Simulation summary

compound & symmetry & functional & largest local moment [μB] & saturation magnetic polarisation Js [T] & energy change from FM to the most stable non-FM ordering [meV per magnetic atom] & experiment \\
\hline
Fe₂O(PO₄) & C2/c & r²SCAN+U & 3.93 & 0.00 & -58 & Fe2O(PO4) (Pnma): ordered moment 4.22 μB (for Fe, the larger of two iron sites, at 12.1 K) \\